LiIO4 (P2/c) / PBEsol, harmonic / lowest optical phonon at Γ (negative if imaginary) by PBEsol: 115 cm⁻¹ / highest phonon at Γ without the LO shift by PBEsol: 823 cm⁻¹ / lowest phonon among the waves that double the cell (negative if imaginary) by PBEsol: 52 cm⁻¹ / most imaginary phonon (negative, or 0 if there is none) by PBEsol: 0 cm⁻¹ / top of the phonon spectrum by PBEsol: 848 cm⁻¹ / mean phonon frequency by PBEsol: 380 cm⁻¹
ruthenium titanium antimonide (Ru₂TiSb) (I4/mmm), (100) slab / r2SCAN+rVV10 / work function: 4.3 eV
lithium uranium molybdenum oxide (Li₂UMo₂O₁₀) (P1̄) / r²SCAN / formation energy: -2.5 eV/atom [measured: formation enthalpy -3456 kJ/mol (powder, 298 K, HF solution calorimetry)]
α-Mg3Bi2 (P-3m1) / r2SCAN+rVV10 / density: 5.91 g/cm³ / energy above competing phases: -75 meV/atom / cohesive energy: 2.42 eV/atom [measured: density 5.94 g/cm³ (hexagonal)]
intermetallic Zr₆RuSn₂ (P6̄2m) / r²SCAN / magnetic moment: 0.0 μB/atom
gadolinium cobalt boride (Gd₂Co₅B₂) (R3̄m) / r²SCAN / theoretical band gap: 0.0 eV
LiNiPtGe (Pmmm) / r²SCAN / formation energy: -0.5 eV/atom
Mo2CoB2 (P4/mbm) / r²SCAN / magnetic moment: 0.3 μB/atom
cesium rubidium potassium antimonide (CsRbKSb) (F4̄3m) / HSE / theoretical band gap: 1.7 eV
scheelite LuVO₄ / r2SCAN+rVV10 / theoretical band gap: 2.9 eV [measured: LuVO4 (I41/amd): band gap 3.87 eV (luminescence excitation spectra)]
Li3TaS4 (Pmn21) / r²SCAN / volume: 22 Å³/atom
silver iron indium sulfide (Ag₅Fe₃In₂S₁₀) (Pm) / r²SCAN / formation energy: -0.5 eV/atom
La4O4Se3 (Amm2) / r2SCAN+rVV10 / formation energy: -3.2 eV/atom
B2 Na2 O6 Si1 (R3̄) / r2SCAN+rVV10 / shear modulus: 74.2 GPa / Young's modulus: 187 GPa
gamma-LiBO₂ / HSE / theoretical least direct gap: 9.30 eV / density: 2.91 g/cm³ [measured: LiBO2 (P21/c): optical gap 7.56 eV (vacuum-UV transmission cutoff), density 2.18 g/cm³]
lanthanum europium oxide (LaEuO₃) (Pnma) / r²SCAN / density: 7.05 g/cm³ / energy above competing phases: 48 meV/atom / cohesive energy: 6.29 eV/atom